mBEEF run on MgTaAu2 (P4/mmm) finished: electronic DOS in a window of about ±0.2 eV centered on the Fermi energy = 0.542 states/eV per atom, mean Fermi speed = 6.824 10⁵ m/s
r2SCAN-L run on AlGa₃N₂Sb₂ (P3m1) finished: volume = 19.3 Å³ per atom
DFT (PBEsol) run on K2HfTaO6 (Fm-3m) (remark: without LO-TO splitting) finished: highest phonon wavenumber at q = 0 (without LO–TO splitting) = 862 cm-1
DFT (PBEsol) run on Ge2BiAsSe5 (Cm) finished: volume = 24.8 Å³ per atom
DFT-LDA run on S₄Se₆Sn₄Zr (P3m1) finished: hole effective mass (harmonic mean over directions) = 0.656 m0
DFT (r2SCAN) run on As₂GaIn₃N₂ (Cm), -0.5% biaxial strain in the (010) plane finished: volume = 19.7 Å³ per atom
DD-r2SCANH run on BrC₃N (P2₁/m), at 3 GPa finished: calculated band gap E_g = 5.33 eV
DFT-LDA run on tantala (Ta₂O₅) (Pbam) finished: calculated smallest direct gap = 2.932 eV; vs measured: Ta2O5 (Amm2): band gap = 4.0 eV (powder, diffuse reflectance)
DFT-LDA run on cubic Laves phase Co₂Ti, +1% biaxial strain in the (110) plane finished: electronic DOS in a window of about ±0.2 eV centered on the Fermi energy = 1.419 states/eV per atom
PET-OMAD-S (machine-learned potential) run on ordered Ca₀.₂₅Ba₀.₇₅ (Fm3̄m) finished: G_VRH = 5.12 GPa, E_VRH = 13.04 GPa, C11 = 13.16 GPa, C12 = 7.79 GPa, C44 = 7.88 GPa, ν_H = 0.273
hybrid DFT (HSE06) run on BrCl₅Fr₂Mn₂ (Amm2), +1.6% uniaxial strain along [100] (remark: not the ground state) finished: calculated band gap E_g = 4.34 eV
PBEsol+DMFT run on kotulskite (palladium monotelluride), -2.25% uniaxial strain along [0001] finished: largest paramagnetic-state d-shell local moment at long times = 0.023 Bohr magnetons, maximum short-time (τ = 0) d-shell moment = 0.742 Bohr magnetons, quasi-particle mass in units of the bare band mass = 1.030
SCAN+rVV10 run on ordered AlSe₀.₅S₀.₅ (R3m) (remark: doubtful: it relaxed to a cell whose proportions differ from the given one's by over 8%) finished: enthalpy of formation = -0.60 eV atom⁻¹
hybrid DFT (HSE06) run on AlCsCuF₆ (C2) finished: calculated band gap E_g = 4.61 eV
DFT-LDA run on Co₂FeNPd (P4/mmm), +3.38% shear strain between [110] and [001] finished: calculated band gap E_g = 0.00 eV
DFT (r2SCAN) run on AgZnInSe3 (Cm) finished: density = 5.549 g/cc, avg. NN distance r_NN = 2.500 angstrom, a-axis lattice constant = 13.93 angstrom, b-axis length = 4.157 angstrom, c-axis length = 6.016 angstrom, β (conventional cell) = 115.6 °
DFT-LDA run on chalcopyrite CdSnAs2 (I-42d), -1.5% biaxial strain in the (100) plane finished: volume = 26.9 Å³ per atom
hybrid DFT (HSE06) run on Pd5AgS (P4/mmm) (remark: without LO-TO splitting) finished: highest phonon wavenumber at q = 0 (without LO–TO splitting) = 271 cm-1
DFT (PBEsol) run on O₆PbSr₂Ti (C2/m) finished: enthalpy of formation = -2.49 eV atom⁻¹
HISS run on Al7GaC2O8 (Cm) finished: calculated band gap E_g = 5.68 eV
PET-OMat-S (machine-learned potential) run on CCoMgNi₂ (P4/mmm) finished: lowest optical-branch frequency at the BZ center (negative for an imaginary mode) = 144.1 cm-1
DFT (PBEsol) run on AuHf₄N₂Sn (P6̄m2) finished: C33 = 299.7 GPa, C44 = 100.2 GPa, ν_H = 0.286, longitudinal sound speed in the polycrystalline material = 4.632 km s⁻¹, S-wave velocity of the polycrystalline material = 2.536 km s⁻¹, θ_D^el = 334.8 K
hybrid DFT (HSE06) run on KO₂Ta (P6₃/mmc) finished: calculated smallest direct gap = 1.989 eV
G0W0+BSE run on AlCdN₃Si (P2₁) finished: refractive index at 589 nm including excitonic effects = 2.260
hybrid DFT (HSE06) run on Ag₂Br₆GeSn (R3), -3% uniaxial strain along [0001] finished: calculated band gap E_g = 3.55 eV
DFT (PBEsol) run on calcium disulfide (CaS₂) (C2/c) (remark: doubtful) finished: conduction-band effective mass = 0.25 m0
AM05 run on half-Heusler ScPdBi (F-43m) finished: calculated smallest direct gap = 0.199 eV
DFT-LDA run on ZrNiGe (P-62m) finished: calculated band gap E_g = 0.00 eV
hybrid DFT (HSE06) run on Cl₆CsSnY (P312), -1.5% biaxial strain in the (0001) plane finished: calculated smallest direct gap = 4.949 eV
HSE12 run on AlAu₂BaGa (I4̄m2) finished: calculated band gap E_g = 0.00 eV
r2SCAN+D3(BJ) run on ordered Sn₀.₅Si₀.₅O₂ (P6₃) finished: volume = 18.8 Å³ per atom
hybrid DFT (HSE06) run on AuTa₅ (C2/m) finished: enthalpy of formation = -0.07 eV atom⁻¹